C4H3BrN2 (P21/c): theory against experiment

Volume
- calculated, HSE06+D3(BJ): 12.35 Å³/atom
- calculated, r2SCAN+D4: 12.29 Å³/atom
- calculated, PET-MAD-S 1.6+D3(BJ) (machine-learned potential): 12.09 Å³/atom
- calculated, rVV10: 12.08 Å³/atom
- calculated, r2SCAN+rVV10: 11.92 Å³/atom
- calculated, PET-OMat-S+D3(BJ) (machine-learned potential): 12.32 Å³/atom
- calculated, r2SCAN+D3(BJ): 12.13 Å³/atom
- expt.: 12.61 Å³/atom (193 K, diffraction)